ScRu6P4 (P-6m2): theory against experiment

Lattice constant a: calculated: r2SCAN 6.887 Å | experiment: 6.9 Å (single crystal, single-crystal X-ray diffraction)
Lattice constant c: calculated: r2SCAN 3.651 Å | experiment: 3.625 Å (single crystal, single-crystal X-ray diffraction)